SG4 run on rhombohedral PdPt₂Sb₂ (R3̄m), (112̄0)-oriented surface, 8.0 Å thin film (remark: doubtful: it includes the strain energy of another functional's geometry) finished: surface energy = 1.3 J/m2
PBEsol run on tetragonal Sc₂HfP₂ (P4/mbm) finished: elastic constant C33 = 194.8 GPa, elastic constant C44 = 84.32 GPa, Poisson's ratio νH in the Hill approximation = 0.214, polycrystalline longitudinal elastic wave velocity vl = 5.940 km s⁻¹, polycrystalline transverse sound velocity = 3.581 km s⁻¹, Debye temperature (elastic) = 456.8 K
HSE06 run on Sr2LaTe3 (P-3m1), (10-10) surface, 11.9 Å film finished: N(E) within ~0.2 eV of EF = 0.458 states/eV per atom
r2SCAN run on triclinic HfTa₂AlC₄ (P1) finished: lattice parameter a = 5.459 Å, unit-cell edge length b = 6.310 Å, c = 6.318 Å, ρ = 11.49 g/cc, mean NN distance = 2.198 Å, average distance from Hf to its 6 nearest neighbors = 2.254 Å
r2SCAN run on trigonal In₂Se (P3̄m1), (101̄0)-oriented surface, 10.5 Å thin film finished: workfunction = 3.8 eV
PBEsol run on trigonal Ni₉AgAu₂C₃ (P3̄m1) finished: cell volume per atom = 11 A^3/atom
HSE06 run on cubic KHgTlTe (F4̄3m), arsenic on the tellurium site (As_Te), substituted fraction x = 1/8 finished: net magnetic moment of the simulation cell (spin only) = 1 Bohr magnetons, highest spin moment of any atom = 0.260 Bohr magnetons
BEEF-vdW run on tetragonal Cd₃Zn₂SeTe₄ (I4̄m2) finished: computed Eg^dir = 0.721 eV
MACE-MPA-0 (machine-learned potential) run on V8AlGe2 (C2/m), (001) surface, 11.2 Å film finished: surface energy = 2.2 J/m2
GAM run on tetragonal Pd₂NiAu (P4/mmm), (110)-oriented surface, 3.9 Å thin film finished: magnetization M = 0.3 μB per atom
r2SCAN+D3(BJ)-ATM run on monoclinic K₂CaSnO₄ (P2/m), neutral potassium vacancy (V_K) (site 1 of 2), 32-atom supercell, referenced to the pure elements finished: formation energy = 3.5 eV
LDA run on triclinic CsHS₂O₇ (P1̄), phosphorus on the oxygen site (P_O) (site 7 of 7), substituted fraction x = 1/28 (remark: doubtful: it includes the strain energy of another functional's geometry) finished: substitutional energy = 4.0 eV
HISS run on hexagonal IrGa₂ (P6̄2m), (101̄0)-oriented surface, 18.4 Å thin film (remark: doubtful: it includes the strain energy of another functional's geometry) finished: surface energy = 1.6 J/m2
PBEsol run on tetragonal BaAg₂F₈ (I422), gold on the silver site (Au_Ag), substituted fraction x = 1/6 finished: computed maximum bandgap in the neighbourhood of the Fermi energy = 1.426 eV, computed HOMO-LUMO gap = 1.426 eV
PBEsol run on rhombohedral Cd₃Hg₂SeTe₄ (R3m) finished: minimum optical phonon frequency ω_min at the Γ point (imaginary modes negative) = 16.83 cm^-1
r2SCAN+SOC run on orthorhombic Pd₈GaGe₂ (Immm), (001)-oriented surface, 11.6 Å thin film finished: workfunction = 4.8 eV
PBEsol run on orthorhombic TiSi₃C₄ (Amm2), vanadium on the titanium site, substituted fraction x = 1/6 finished: substitutional energy = 0.9 eV
MGGAC run on La5Ir2O12 (C2/m), Sn substituting for Ir, 1 in 4 (remark: doubtful: a missing or small moment may come from starting with too little spin, or none) finished: N(E) within ~0.4 eV of EF = 0.310 states/eV per atom
PET-MAD-S 1.6 (machine-learned potential) run on vysotskite (PdS) (P4₂/m) finished: cell volume per atom = 17 A^3/atom [experimental value: volume = 17.08 Å³/atom (diffraction)]
EAM (force field) run on Pt4NiPd5Cu2 (I4/mmm) finished: polycrystalline transverse sound velocity = 2.025 km s⁻¹, Debye temperature (elastic) = 281.8 K
HSE03 run on trigonal Pb₂GeBr₆ (P3̄1m), sheet, 2-layer-thick film finished: ionization potential (IP) = 7.0 eV
r2SCAN run on CsAgZrF6 (P312), neutral F interstitial, 27-atom cell finished: net magnetic moment of the simulation cell (spin only) = 1 Bohr magnetons, highest spin moment of any atom = 0.565 Bohr magnetons
HSE06+D3 run on trigonal Bi₂SSeCl₂ (P3m1) finished: computed maximum bandgap in the neighbourhood of the Fermi energy = 2.093 eV, computed HOMO-LUMO gap = 2.093 eV
HISS run on monoclinic Lu₂Si₂O₇ (P2₁/c), (010)-oriented surface, 15.9 Å thin film finished: computed Eg^dir = 6.596 eV [experimental value: bulk Lu2Si2O7 (C2/m): optical gap = 7.15 eV (10 K, exciton peak in synchrotron VUV luminescence excitation)]
r2SCAN run on monoclinic Mo₂AsS₂ (P2₁/m), (010)-oriented surface, 6.3 Å thin film finished: mean NN distance = 2.333 Å, slab thickness between the outermost nuclei = 5.491 Å, separation of the closest pair of atoms = 2.228 Å
r2SCAN run on monoclinic RuRh₂Co₂Al₅ (Cm) finished: formation enthalpy = -0.8 eV per atom
OFR2 run on trigonal YNiSn (P31m), indium on the tin site (In_Sn), substituted fraction x = 1/9 finished: N(E) within ~0.4 eV of EF = 0.502 states/eV per atom
SevenNet-0 (machine-learned potential) run on Ni2Au3CuSn6 (P-31m) finished: G_VRH = 20.09 GPa, aggregate Young's modulus Y (VRH) = 56.03 GPa, elastic constant C11 = 110.7 GPa, elastic constant C12 = 78.39 GPa, elastic constant C13 = 74.05 GPa, elastic constant C33 = 124.6 GPa
PET-MAD-S 1.6 (machine-learned potential) run on triclinic Cd₂Pb₄Sn₆Te₁₀SeS (P1) finished: G_VRH = 14.01 GPa, aggregate Young's modulus Y (VRH) = 35.94 GPa, Γ-point frequency of the computational cell's topmost phonon branch = 196.0 cm^-1, alloy formation enthalpy from the Cm parent compounds CdPb₂Sn₃Te₅Se and CdPb₂Sn₃Te₅S = -0.729 meV per atom, Poisson's ratio νH in the Hill approximation = 0.283, polycrystalline longitudinal elastic wave velocity vl = 2.620 km s⁻¹
r2SCAN run on trigonal Mg₂SiO₄ (P3̄m1), zirconium on the magnesium site (Zr_Mg) (site 1 of 2), substituted fraction x = 1/8 finished: net magnetic moment of the simulation cell (spin only) = 1.936 Bohr magnetons, highest spin moment of any atom = 1.222 Bohr magnetons
r2SCAN run on trigonal Zr₆PdBi₂ (P31m), lead on the bismuth site (Pb_Bi), substituted fraction x = 1/6 finished: substitutional energy = 0.3 eV
HSE06 run on InSiO3 (P-31m) finished: computed energy band gap = 3.3 eV